| crystal | symmetry | system | method | remark | result | observed |
|---|---|---|---|---|---|---|
| CuGaH6K2 | Fm-3m | under 3 GPa | PBEsol | - | near-Fermi-level density of states (DOS, window half-width ≈ 0.2 eV) 0.106 states/eV per atom | - |
| Al5In2 | R-3m | -1.2% strain applied along the [11-20] axis | PET-OMAD-S (machine-learned potential) | - | elastic strain energy 0.235 meV atom⁻¹; applied uniaxial stress (σ > 0 for tension) -0.444 GPa | - |
| Li2NbO6Ta | C2 | +1.5% strain applied along the [010] axis | revPBE | doubtful | m_e* 3.78 m_0 | - |
| PdNiGe2 | P21/m | - | LDA | - | theoretical band gap 0.00 eV | - |
| MoSnTe4 | P2/m | - | rev-vdW-DF2 | - | atomic volume 28.7 Å³ per atom | - |
| ReS6Sn2 | P-3m1 | - | PBE | - | theoretical band gap 0.00 eV | - |
| AlEu2Ge3 | Pnma | - | PBE+U | - | atomic volume 25.1 Å³ per atom | - |
| PtCoO2 | R-3m | - | PBEsol | - | formation energy from the elements -0.94 eV/atom | - |
| O6V2Zn | C2 | +2.25% isotropic strain within the (001) plane | PBE0 | - | theoretical band gap 4.82 eV | unstrained O6V2Zn (C2/m): band gap = 2.09 eV (powder, diffuse reflectance) |
| Al2O5Zn2 | P63/mmc | - | revPBE | - | m_e* 0.30 m_0 | - |
| CaIn2Si2 | P4mm | +1.5% strain along [001], no Poisson relaxation | PBEsol | - | near-Fermi-level density of states (DOS, window half-width ≈ 0.2 eV) 0.166 states/eV per atom; elastic strain energy 0.856 meV atom⁻¹; applied uniaxial stress (σ > 0 for tension) 0.914 GPa | - |
| Al3As2GaSb2 | Fmm2 | - | HSE06@PBE | - | theoretical band gap 1.08 eV | - |
| Al2As6Ga5N | Cm | - | PBEsol | doubtful: a label or description may not fit the structure that was computed | unit-cell parameter a 6.717 Å; unit-cell edge length b 3.909 Å; c lattice constant 22.43 Å; lattice parameter β (conventional cell) 95.73 degrees | - |
| Mn2SSe | C222 | +2.25% shear strain between [001] and [100] | RPBE | - | magnetic moment per atom 0.00 Bohr magnetons per atom | - |
| CsCl-type LaZn | - | -3% isotropic strain within the (111) plane | LDA | - | atomic volume 23.8 Å³ per atom | unstrained LaZn (Pm-3m): volume = 26.37 Å³/atom (diffraction) |
| AsBGaN | P-6m2 | under 1.5 GPa | r2SCAN+D3(BJ) | - | unit-cell parameter a 3.257 Å; c lattice constant 7.131 Å; D_calc 4.294 g/cm^3; average nearest-neighbor distance 1.881 Å; shortest B–neighbor distance in the first coordination shell 1.881 Å; longest B bond length in the first coordination shell 1.881 Å | - |
| Ga3AlAs4 | Amm2 | +4.5% shear strain between [100] and [010] | HSE06 | - | theoretical minimum direct band gap 1.224 eV | Ga0.75Al0.25As (alloy, F-43m): band gap = 1.81 eV (film, 300 K, direct, reflectivity) |
| CaCu5-type LaNi5 | - | under 8 GPa | LDA | - | near-Fermi-level density of states (DOS, window half-width ≈ 0.2 eV) 1.134 states/eV per atom; largest on-site spin moment 0.000 Bohr magnetons | - |
| SnGeSSe | - | sheet, +2% uniaxial strain along a shortest lattice vector, other dimensions held | PBEsol | - | conduction band minimum below the vacuum level 3.77 eV | - |
| In3Mg | Pm-3m | at the lattice parameters of NaIn3 | PBEsol | - | average nearest-neighbor distance 3.256 Å; ⟨d_NN⟩ (Mg site, 12-fold coordination) 3.256 Å | - |
| WMoP2As2 | Cm | - | PET-MAD-S 1.6 (machine-learned potential) | - | B_0 152 GPa | - |
| Cd3SeTe2 | P3m1 | P3m1 chemical order, 33% hetero-pairs | LDA | - | formation energy from the elements -0.29 eV/atom | - |
| AsPdPtSb | P3m1 | - | PBE | - | atomic volume 19.7 Å³ per atom | - |
| CFe4PbTi2 | R-3m | - | PBEsol | - | near-Fermi-level density of states (DOS, window half-width ≈ 0.2 eV) 0.934 states/eV per atom; spin polarisation in the vicinity of the Fermi level -36.99 %; largest on-site spin moment 0.929 Bohr magnetons | - |
| beta-cristobalite O2Si | Fd-3m | under 4.5 GPa | Tersoff (force field) | - | atomic volume 17.6 Å³ per atom | O2Si (Fd-3m) at ambient pressure: volume = 15.04 Å³/atom (diffraction) |
| In5Ga3N8 | P-4 | +1% biaxial strain in the (001) plane | PBE | - | unit-cell parameter a 4.921 Å; c lattice constant 9.540 Å; D_calc 6.435 g/cm^3; average nearest-neighbor distance 2.051 Å; shortest In–neighbor distance in the first coordination shell 2.168 Å; longest In bond length in the first coordination shell 2.195 Å | - |
| Al3GaO6 | R3 | - | GW (G0W0 from PBE) | - | theoretical band gap 6.97 eV | Al3GaO6 (alloy, R-3c): band gap = 7.88 eV (film, XPS energy-loss onset) |
| CHf4P5Zr2 | Cm | - | AM05 | - | near-Fermi-level density of states (DOS, window half-width ≈ 0.4 eV) 0.381 states/eV per atom | - |
| HfTa2 | Fd-3m | at the lattice parameters of HfV2 | LDA+SOC | - | near-Fermi-level density of states (DOS, window half-width ≈ 0.2 eV) 1.210 states/eV per atom | - |
| Al4CuRh | P4/mmm | - | LDA | doubtful: it includes the strain energy of another functional's geometry | formation energy from the elements -0.37 eV/atom | - |
| In4S2SeTe | - | sheet | r2SCAN | - | unit-cell parameter a 4.038 Å; unit-cell edge length b 6.952 Å; average nearest-neighbor distance 2.589 Å; vertical height h between the lowest and highest atoms 5.614 Å | - |
| MgTaNbO6 | P-421m | -3.6% biaxial strain in the (001) plane | PBE0@PBE | - | theoretical band gap 5.29 eV | - |